Relaxed structures from a DFT study of Se on O's site in CeO2 (Fm-3m)

They can include metastable forms and reference structures, such as a clean host or a free molecule. Learned potentials proposed many of the starting structures, and made any amorphous part.

A periodic cell (Ce20O39Se, charge +1, net moment 1 μB), relaxed in HSE06:
60
Lattice="-2.7188 5.4377 8.1565 8.1565 5.4377 2.7188 -8.1565 5.4377 -2.7188" pbc="T T T"
Se -6.796 6.806 -1.353
O -4.019 4.019 -1.316
Ce -2.671 2.63 -0.007
Ce 0.029 5.447 0.016
Ce -2.767 8.069 0
Ce -5.24 5.209 0.123
O -6.817 6.821 1.248
O -4.133 9.459 1.336
O -1.417 9.46 1.309
O -4.004 3.989 1.402
O -1.369 4.103 1.408
O 1.358 4.202 1.355
O -4.078 6.722 1.396
O -1.363 6.787 1.395
O 1.359 6.804 1.356
O 1.361 9.4 1.356
Ce 2.689 5.447 2.696
Ce -5.46 8.192 2.702
Ce 0.022 8.155 2.713
Ce -2.746 10.861 2.685
Ce -2.725 5.5 2.774
Ce -0.183 2.956 2.866
O -1.336 9.587 4.027
O 1.287 4.126 4.137
O -1.414 4.182 4.146
O 4.023 6.748 4.06
O -4.078 6.832 4.075
O 1.336 6.804 4.08
O 6.656 6.754 4.053
O -9.583 9.496 4.072
O -4.078 9.514 4.075
O 1.426 9.496 4.079
O -6.82 9.586 4.122
O -4.079 12.219 4.075
O -1.396 12.322 4.083
O -1.367 6.86 4.152
Ce -0.002 10.947 5.346
Ce 2.755 8.112 5.427
Ce -2.696 8.19 5.448
Ce -2.756 13.551 5.443
Ce 0.002 5.511 5.523
Ce -5.41 10.86 5.465
O -1.288 9.563 6.732
O 1.41 9.618 6.723
O 1.368 12.297 6.713
O -4.08 6.722 6.754
O 1.393 6.884 6.787
O -4.023 9.46 6.813
O 4.077 9.529 6.794
O -6.654 12.189 6.815
O -4.023 12.187 6.809
O -1.335 12.242 6.788
O -1.343 6.821 6.896
Ce 0.178 8.39 8.003
Ce -2.912 16.089 8.027
Ce 2.724 10.936 8.095
Ce -0.022 13.591 8.154
O 4.005 9.43 9.468
O 1.367 9.537 9.461
O 1.361 12.223 9.471

A periodic cell (Ce20O39Se), relaxed in HSE06 with forces of up to 0.13 eV/Å left:
60
Lattice="-2.7188 5.4377 8.1565 8.1565 5.4377 2.7188 -8.1565 5.4377 -2.7188" pbc="T T T"
Se -6.796 6.8 -1.363
O -4.032 4.035 -1.306
Ce -2.671 2.644 0.004
Ce 0.025 5.44 0.015
Ce -2.766 8.08 -0.01
Ce -5.277 5.249 0.142
O -1.366 6.787 1.333
O -4.125 9.465 1.337
O -1.407 9.473 1.3
O -4.013 4 1.401
O -1.363 4.097 1.416
O 1.359 4.206 1.357
O -4.076 6.731 1.392
O 1.36 6.801 1.356
O 4.084 6.787 1.379
O 1.359 9.394 1.356
O -6.816 6.838 1.505
Ce 2.691 5.441 2.698
Ce -5.475 8.176 2.738
Ce 0.017 8.159 2.688
Ce -2.741 10.862 2.678
Ce -2.714 5.487 2.752
Ce -0.148 2.916 2.877
O -1.369 6.849 4.016
O -1.341 9.573 4.029
O 1.304 4.126 4.122
O -1.406 4.164 4.142
O -4.078 6.822 4.075
O 1.336 6.813 4.081
O 4.019 6.752 4.084
O 6.647 6.761 4.056
O -9.576 9.504 4.073
O -4.078 9.519 4.074
O 1.418 9.504 4.077
O -6.815 9.574 4.121
O -4.079 12.215 4.075
O -1.395 12.307 4.078
Ce 2.756 8.113 5.43
Ce -2.682 8.176 5.412
Ce 0.007 10.958 5.388
Ce -2.755 13.552 5.437
Ce -0.007 5.518 5.479
Ce -5.414 10.86 5.472
O -1.339 6.838 6.643
O -1.303 9.565 6.747
O 1.404 9.601 6.726
O -4.081 6.73 6.759
O 1.394 6.869 6.791
O -4.032 9.465 6.812
O 4.077 9.519 6.793
O -6.646 12.198 6.812
O -4.019 12.19 6.784
O -1.337 12.251 6.788
O 1.369 12.287 6.853
Ce 0.145 8.352 7.993
Ce -2.881 16.122 8.008
Ce 2.715 10.925 8.117
Ce -0.017 13.598 8.179
O 4.011 9.436 9.466
O 1.361 9.534 9.454

A periodic cell (Ce20O39Se, charge +1, net moment 1 μB), relaxed in HSE06:
60
Lattice="-2.7188 5.4377 8.1565 8.1565 5.4377 2.7188 -8.1565 5.4377 -2.7188" pbc="T T T"
Se -6.725 6.796 -1.363
O -4.018 4.036 -1.287
O -4.2 6.781 -1.344
Ce -2.629 2.647 -0.003
Ce -0.003 5.451 0.017
Ce -2.805 8.097 0.001
Ce -5.286 5.19 0.195
O 1.355 4.2 1.343
O -1.366 6.799 1.331
O -4.126 9.449 1.33
O -1.419 9.479 1.285
O -4.002 3.971 1.417
O -1.359 4.103 1.42
O -4.07 6.71 1.392
O 1.36 6.798 1.356
O 4.086 6.796 1.379
O 1.355 9.402 1.362
O -6.82 6.835 1.491
Ce 2.713 5.443 2.69
Ce -5.47 8.174 2.74
Ce 0.017 8.152 2.686
Ce -2.704 10.853 2.688
Ce -2.707 5.484 2.755
Ce -0.121 2.936 2.891
O -1.347 6.847 4.018
O -1.341 9.579 4.017
O 1.312 4.131 4.125
O -1.397 4.163 4.142
O 4.144 6.735 4.082
O -4.078 6.82 4.075
O 1.394 6.805 4.077
O 6.89 6.78 4.055
O -9.566 9.512 4.069
O -4.083 9.526 4.072
O 1.41 9.486 4.088
O -6.817 9.581 4.126
O -4.076 12.204 4.076
O -1.397 12.317 4.072
Ce 2.778 8.093 5.444
Ce -2.689 8.181 5.403
Ce -0.006 10.975 5.382
Ce -2.777 13.55 5.432
Ce 0 5.529 5.48
Ce -5.452 10.846 5.456
O -1.337 6.864 6.65
O -1.315 9.594 6.727
O 1.41 9.619 6.713
O -4.081 6.722 6.761
O 1.398 6.881 6.793
O -4.031 9.457 6.813
O 4.082 9.51 6.802
O -4.168 12.185 6.786
O -1.404 12.263 6.791
O 1.342 12.295 6.848
Ce 0.127 8.41 7.94
Ce -2.861 16.101 7.988
Ce 2.715 10.928 8.119
Ce -0.021 13.594 8.184
O 1.364 9.543 9.443
O 4.014 9.431 9.472

A periodic cell (Ce20O39Se, charge +6), relaxed in DD-RSH-CAM with forces of up to 0.12 eV/Å left:
60
Lattice="-2.7188 5.4377 8.1565 8.1565 5.4377 2.7188 -8.1565 5.4377 -2.7188" pbc="T T T"
O -4.897 6.864 -1.259
Se -5.63 7.956 -0.15
Ce -2.609 2.674 -0.077
Ce -5.335 4.961 0.083
Ce -2.623 8.284 0.135
O -6.744 6.846 0.531
O -1.339 4.185 1.339
O 1.409 9.438 1.339
O -1.313 9.539 1.35
O 1.449 3.25 1.449
O -4 3.966 1.417
O 1.349 6.582 1.375
O -4.139 6.745 1.36
O -1.389 6.887 1.379
O -3.984 9.577 1.464
Ce -2.797 5.534 2.739
Ce -2.669 10.869 2.721
Ce -0.437 2.868 2.806
Ce 2.82 5.611 2.774
Ce -0.002 8.11 2.768
Ce -5.382 8.243 2.862
O 4.147 6.79 4.027
O 1.269 4.027 4.059
O -1.517 4.146 4.128
O -4.094 6.844 4.093
O -1.334 6.807 4.106
O 1.43 6.796 4.097
O 6.9 6.821 4.06
O -9.517 9.523 4.065
O -6.774 9.506 4.084
O -4.087 9.517 4.113
O -1.368 9.516 4.079
O 1.351 9.505 4.089
O -4.024 12.22 4.073
O -1.337 12.264 4.137
Ce 0.015 5.406 5.421
Ce -2.702 8.13 5.441
Ce -5.362 10.784 5.371
Ce -0.114 10.861 5.443
Ce 2.817 8.101 5.473
Ce -2.805 13.619 5.473
O 1.294 12.258 6.588
O 1.381 9.562 6.696
O -4.058 6.757 6.778
O 1.437 6.78 6.825
O -6.702 9.515 6.789
O -4.021 9.503 6.774
O 4.012 9.53 6.848
O -1.333 9.595 6.792
O -4.3 12.233 6.834
O -1.493 12.276 6.819
O -1.341 6.805 6.857
Ce 0.114 8.246 7.75
Ce 2.691 10.874 8.135
Ce -2.863 11.001 8.094
Ce -0.033 13.56 8.082
O 1.342 9.493 9.469
O 1.366 12.26 9.456
O 4.086 9.528 9.566
Ce 5.4 10.794 10.771

A periodic cell (Ce20O39Se, charge +5, net moment 1 μB), relaxed in DD-RSH-CAM:
60
Lattice="-2.7188 5.4377 8.1565 8.1565 5.4377 2.7188 -8.1565 5.4377 -2.7188" pbc="T T T"
O -4.848 6.795 -1.247
Ce -2.626 2.637 -0.06
Se -5.562 7.859 -0.078
Ce -0.052 5.464 0.008
Ce -5.339 4.911 0.09
Ce -2.579 8.242 0.121
O -6.726 6.779 0.616
O 1.206 4.055 1.196
O -1.31 9.523 1.328
O 1.399 9.532 1.324
O -4.061 3.913 1.438
O -1.478 4.156 1.357
O -4.093 6.678 1.366
O -1.347 6.848 1.404
O 1.388 6.802 1.403
O -3.979 9.533 1.472
Ce -0.311 2.954 2.721
Ce 2.751 5.55 2.713
Ce -2.665 10.882 2.696
Ce -2.792 5.492 2.755
Ce -0.013 8.115 2.763
Ce -5.372 8.263 2.882
O 4.147 6.745 4.004
O 6.977 6.836 4.04
O -9.5 9.512 4.041
O -1.376 9.549 4.018
O 1.317 4.006 4.082
O -1.45 4.15 4.09
O 1.41 6.744 4.121
O -4.099 6.836 4.098
O -6.759 9.543 4.097
O -4.081 9.525 4.14
O 1.334 9.454 4.112
O -4.023 12.205 4.067
O -1.306 12.308 4.1
O -1.338 6.823 4.155
Ce -2.704 8.14 5.445
Ce -5.355 10.811 5.411
Ce -0.099 10.887 5.397
Ce -2.759 13.595 5.445
Ce 0.031 5.438 5.464
Ce 2.768 8.071 5.506
O 1.3 12.283 6.577
O -1.328 9.583 6.657
O -4.077 6.745 6.766
O -6.701 9.454 6.8
O -4.01 9.488 6.808
O 4.034 9.513 6.846
O 1.353 9.577 6.751
O -4.3 12.234 6.817
O -1.464 12.247 6.819
O -1.357 6.83 6.948
O 1.405 6.829 6.879
Ce 0.023 8.356 7.872
Ce 2.708 10.865 8.135
Ce -0.033 13.553 8.088
O 1.357 12.192 9.422
O 1.354 9.44 9.511
O 4.105 9.512 9.548
Ce 5.409 10.79 10.765

A periodic cell (Ce20O39Se, charge +4), relaxed in DD-RSH-CAM with forces of up to 0.10 eV/Å left:
60
Lattice="-2.7188 5.4377 8.1565 8.1565 5.4377 2.7188 -8.1565 5.4377 -2.7188" pbc="T T T"
O -4.679 6.773 -1.184
Ce -2.636 2.626 -0.056
Se -5.631 7.871 -0.147
Ce -0.064 5.486 -0.001
Ce -5.326 4.941 0.106
Ce -2.675 8.181 0.118
O -6.655 6.756 0.806
O 1.206 4.306 1.187
O -1.335 9.485 1.316
O 1.387 9.639 1.329
O -4.072 3.888 1.423
O 4.02 4.005 1.351
O -1.484 4.101 1.366
O -1.322 6.828 1.392
O 1.417 6.95 1.412
O -3.991 6.642 1.462
O -3.963 9.531 1.495
Ce -0.281 2.927 2.717
Ce 2.71 5.564 2.669
Ce -0.025 8.139 2.742
Ce -2.677 10.86 2.689
Ce -2.772 5.47 2.768
Ce -5.358 8.199 2.787
O 1.315 4.015 4.032
O 4.145 6.737 3.988
O 6.994 6.812 4.043
O -9.52 9.497 4.039
O -1.379 9.549 4.009
O -1.422 4.124 4.102
O 1.395 6.733 4.12
O -4.117 6.812 4.121
O 1.336 9.437 4.117
O -6.77 9.531 4.054
O -4.093 9.49 4.127
O -4.036 12.181 4.052
O -1.31 12.301 4.096
O -1.348 6.819 4.161
Ce -2.729 8.134 5.442
Ce -5.367 10.784 5.392
Ce -0.092 10.88 5.394
Ce -2.775 13.578 5.442
Ce 0.028 5.428 5.457
Ce 2.756 8.056 5.493
O -1.323 9.547 6.642
O 1.294 12.265 6.579
O -4.091 6.741 6.772
O -6.715 9.431 6.785
O -4.024 9.481 6.801
O 4.039 9.484 6.836
O 1.346 9.552 6.764
O -4.321 12.23 6.786
O -1.461 12.236 6.807
O 1.389 6.819 6.871
O -1.37 6.82 6.973
Ce 0.002 8.335 7.9
Ce -2.779 16.195 8.048
Ce 2.703 10.858 8.128
Ce -0.022 13.572 8.074
O 1.357 12.179 9.401
O 4.063 9.495 9.533

A periodic cell (Ce20O39Se, charge +3, net moment 1 μB), relaxed in DD-RSH-CAM with forces of up to 0.11 eV/Å left:
60
Lattice="-2.7188 5.4377 8.1565 8.1565 5.4377 2.7188 -8.1565 5.4377 -2.7188" pbc="T T T"
O -4.028 4.04 -1.327
O -4.277 6.862 -1.295
Se -5.576 7.702 -0.408
Ce -2.655 2.65 -0.037
Ce -0.031 5.474 0.008
Ce -2.657 8.186 0.079
Ce -5.382 5.033 0.153
O 1.26 4.205 1.267
O -6.873 6.727 1.336
O -1.354 9.488 1.326
O -4.074 3.939 1.408
O -1.443 4.094 1.393
O -4.032 6.66 1.437
O -1.344 6.817 1.378
O 1.373 6.897 1.364
O -4.027 9.514 1.415
O 1.376 9.676 1.357
Ce 2.726 5.474 2.679
Ce -0.021 8.124 2.736
Ce -5.448 8.151 2.723
Ce -2.71 10.837 2.701
Ce -0.253 2.869 2.79
Ce -2.761 5.471 2.765
O -1.364 9.555 4.017
O 1.295 4.048 4.082
O -1.41 4.116 4.105
O 1.408 6.718 4.076
O 4.167 6.744 4.053
O -4.097 6.818 4.083
O -1.346 6.824 4.141
O 7.013 6.808 4.056
O 1.366 9.38 4.073
O -9.523 9.514 4.061
O -6.781 9.543 4.08
O -4.095 9.499 4.103
O -4.092 12.172 4.08
O -1.43 12.309 4.069
Ce -2.744 8.161 5.413
Ce -5.384 10.796 5.403
Ce -0.052 10.956 5.362
Ce 0.029 5.429 5.451
Ce 2.775 8.043 5.457
Ce -2.786 13.584 5.46
O -1.357 9.571 6.671
O 1.355 9.582 6.679
O -4.094 6.765 6.761
O 1.369 6.834 6.791
O -4.051 9.495 6.798
O 4.05 9.487 6.83
O -4.2 12.232 6.8
O -1.418 12.248 6.793
O 1.326 12.283 6.766
O -1.367 6.84 6.95
Ce 0.033 8.37 7.798
Ce 2.692 10.898 8.13
Ce -0.01 13.586 8.12
O 1.384 9.577 9.4
O 1.347 12.243 9.498
O 4.084 9.502 9.552
Ce 5.381 10.792 10.777

A periodic cell (Ce20O39Se, charge +2), relaxed in DD-RSH-CAM with forces of up to 0.17 eV/Å left:
60
Lattice="-2.7188 5.4377 8.1565 8.1565 5.4377 2.7188 -8.1565 5.4377 -2.7188" pbc="T T T"
O -4.038 4.016 -1.322
Se -5.583 7.544 -0.553
Ce -2.659 2.644 -0.027
Ce -0.037 5.48 0.01
Ce -2.689 8.181 0.06
Ce -5.382 5.03 0.164
O 1.228 4.272 1.268
O -1.383 9.487 1.327
O -4.063 3.917 1.425
O -1.445 4.079 1.403
O -6.968 6.75 1.44
O -1.348 6.815 1.37
O 4.058 6.809 1.372
O 1.368 6.925 1.352
O -4.063 9.477 1.381
O 1.352 9.673 1.36
O -4.021 6.64 1.467
Ce 2.711 5.427 2.66
Ce -5.472 8.12 2.69
Ce -0.02 8.123 2.724
Ce -2.724 10.825 2.702
Ce -0.234 2.858 2.809
Ce -2.759 5.462 2.767
O 1.407 6.71 4.049
O -1.373 9.547 4.017
O -1.48 12.306 4.047
O 1.298 4.049 4.085
O -1.397 4.104 4.112
O 4.173 6.721 4.069
O -4.092 6.819 4.092
O -1.345 6.817 4.133
O 7.028 6.802 4.055
O 1.364 9.366 4.074
O -9.518 9.514 4.062
O -6.779 9.546 4.082
O -4.094 9.495 4.084
O -4.124 12.165 4.086
Ce 0.031 5.431 5.45
Ce 2.768 8.034 5.449
Ce -2.75 8.158 5.411
Ce -5.4 10.798 5.405
Ce -0.063 10.965 5.367
Ce -2.791 13.578 5.464
O 1.351 6.832 6.737
O -1.376 9.56 6.679
O 1.361 9.591 6.676
O -4.096 6.769 6.773
O -4.068 9.498 6.79
O 4.059 9.482 6.839
O -4.181 12.239 6.795
O -1.409 12.247 6.784
O -6.884 12.277 6.751
O 1.337 12.289 6.82
O -1.37 6.834 6.93
Ce 0.04 8.372 7.808
Ce 2.691 10.907 8.14
Ce -0.006 13.588 8.136
O 1.422 9.616 9.397
O 4.096 9.498 9.561
Ce 5.393 10.791 10.784

A periodic cell (Ce20O39Se, charge +1, net moment 1 μB), relaxed in DD-RSH-CAM:
60
Lattice="-2.7188 5.4377 8.1565 8.1565 5.4377 2.7188 -8.1565 5.4377 -2.7188" pbc="T T T"
O -4.03 4.024 -1.314
Se -6.796 6.803 -1.346
Ce -2.67 2.626 -0.005
Ce 0.03 5.448 0.02
Ce -2.767 8.066 -0.004
Ce -5.23 5.2 0.128
O -6.816 6.825 1.28
O -4.123 9.462 1.333
O -1.405 9.467 1.307
O -3.99 3.985 1.405
O -1.359 4.101 1.419
O 1.358 4.216 1.355
O -4.079 6.718 1.395
O -1.362 6.79 1.383
O 1.359 6.802 1.356
O 1.362 9.38 1.355
Ce 2.687 5.447 2.691
Ce -5.457 8.192 2.709
Ce 0.026 8.156 2.709
Ce -2.746 10.862 2.679
Ce -2.722 5.502 2.778
Ce -0.181 2.967 2.879
O 6.629 6.749 4.048
O -1.335 9.591 4.03
O 1.289 4.123 4.132
O -4.078 6.824 4.075
O 1.325 6.802 4.079
O 4.007 6.754 4.068
O -1.376 6.859 4.135
O -9.595 9.498 4.08
O -4.078 9.5 4.074
O 1.438 9.499 4.072
O -6.821 9.59 4.119
O -4.079 12.209 4.074
O -1.391 12.332 4.082
O -1.413 4.191 4.156
Ce 0 10.952 5.347
Ce 2.758 8.11 5.426
Ce -2.697 8.189 5.442
Ce -2.76 13.549 5.444
Ce -0.001 5.518 5.522
Ce -5.41 10.861 5.471
O -1.29 9.559 6.737
O 1.407 9.626 6.715
O 1.378 12.295 6.728
O -4.079 6.718 6.755
O 1.388 6.893 6.788
O -4.032 9.462 6.815
O 4.076 9.521 6.795
O -6.627 12.182 6.82
O -4.007 12.193 6.8
O -1.324 12.239 6.788
O -1.344 6.824 6.861
Ce 0.173 8.398 7.991
Ce -2.919 16.083 8.022
Ce 2.72 10.936 8.091
Ce -0.026 13.592 8.157
O 1.356 9.533 9.45
O 3.992 9.427 9.466
O 1.361 12.224 9.482

A periodic cell (Ce20O39Se), relaxed in DD-RSH-CAM with forces of up to 0.13 eV/Å left:
60
Lattice="-2.7188 5.4377 8.1565 8.1565 5.4377 2.7188 -8.1565 5.4377 -2.7188" pbc="T T T"
Se -6.8 6.799 -1.365
O -4.048 4.041 -1.311
Ce -2.674 2.637 0.007
Ce 0.028 5.44 0.017
Ce -2.765 8.074 -0.015
Ce -5.266 5.239 0.139
O -1.368 6.79 1.319
O -4.112 9.461 1.33
O -1.391 9.479 1.303
O -3.998 3.985 1.399
O -1.348 4.095 1.43
O 1.359 4.219 1.356
O -4.079 6.719 1.39
O 1.359 6.8 1.356
O 4.087 6.789 1.392
O 1.359 9.382 1.356
O -6.821 6.844 1.532
Ce 2.691 5.439 2.693
Ce -5.474 8.177 2.741
Ce 0.02 8.161 2.687
Ce -2.745 10.86 2.68
Ce -2.715 5.484 2.754
Ce -0.139 2.922 2.885
O -1.381 6.85 3.997
O -1.334 9.578 4.041
O 1.307 4.121 4.106
O 4 6.75 4.096
O -4.078 6.821 4.076
O 1.323 6.81 4.083
O 6.618 6.754 4.05
O -9.591 9.505 4.087
O -4.079 9.518 4.075
O 1.433 9.505 4.064
O -6.823 9.577 4.108
O -4.078 12.217 4.075
O -1.393 12.321 4.075
O -1.401 4.176 4.154
Ce 2.757 8.117 5.431
Ce -2.682 8.178 5.408
Ce 0.011 10.963 5.389
Ce -2.759 13.554 5.441
Ce -0.01 5.526 5.481
Ce -5.413 10.86 5.47
O -1.335 6.847 6.615
O 1.401 9.614 6.714
O -4.078 6.718 6.761
O 1.393 6.883 6.794
O -4.045 9.461 6.819
O 4.079 9.519 6.795
O -1.308 9.559 6.763
O -6.621 12.191 6.818
O -4.001 12.187 6.773
O -1.323 12.248 6.785
O 1.38 12.288 6.872
Ce 0.141 8.36 7.981
Ce -2.888 16.117 8.014
Ce 2.714 10.921 8.114
Ce -0.021 13.598 8.181
O 1.347 9.532 9.438
O 3.999 9.426 9.472

A periodic cell (Ce20O39Se, charge +1, net moment 1 μB), relaxed in DD-RSH-CAM:
60
Lattice="-2.7188 5.4377 8.1565 8.1565 5.4377 2.7188 -8.1565 5.4377 -2.7188" pbc="T T T"
Se -6.65 6.796 -1.361
O -4.023 4.04 -1.295
O -4.17 6.777 -1.345
Ce -2.634 2.633 0
Ce 0.001 5.452 0.019
Ce -2.798 8.101 0.009
Ce -5.267 5.162 0.206
O 1.351 4.217 1.329
O -1.363 6.804 1.317
O -4.122 9.437 1.324
O -1.419 9.486 1.298
O -3.983 3.95 1.428
O -1.353 4.105 1.426
O -4.067 6.695 1.394
O 1.361 6.801 1.355
O 4.085 6.797 1.393
O 1.351 9.386 1.369
O -6.826 6.836 1.517
Ce 2.7 5.436 2.681
Ce 0.021 8.148 2.687
Ce -5.481 8.171 2.736
Ce -2.718 10.857 2.691
Ce -2.702 5.487 2.765
Ce -0.131 2.924 2.879
O -1.359 6.839 4.002
O -1.341 9.574 4.026
O 1.307 4.112 4.099
O 4.11 6.725 4.091
O -4.08 6.837 4.077
O 1.375 6.793 4.079
O 6.82 6.775 4.058
O -9.581 9.531 4.089
O -4.091 9.536 4.074
O 1.423 9.478 4.08
O -6.82 9.579 4.111
O -4.073 12.215 4.078
O -1.4 12.315 4.069
O -1.393 4.158 4.15
Ce 2.782 8.082 5.443
Ce -2.683 8.183 5.404
Ce -5.436 10.837 5.443
Ce -0.005 10.986 5.378
Ce -2.779 13.561 5.438
Ce -0.007 5.528 5.477
O -1.329 6.883 6.618
O -1.312 9.6 6.732
O 1.42 9.632 6.694
O -4.076 6.717 6.769
O 1.405 6.881 6.791
O -4.036 9.454 6.814
O 4.084 9.521 6.811
O -4.166 12.188 6.776
O -1.399 12.271 6.787
O 1.347 12.296 6.866
Ce 0.135 8.431 7.912
Ce -2.874 16.11 8.019
Ce 2.717 10.938 8.118
Ce -0.028 13.597 8.187
O 1.362 9.546 9.428
O 4.012 9.432 9.487
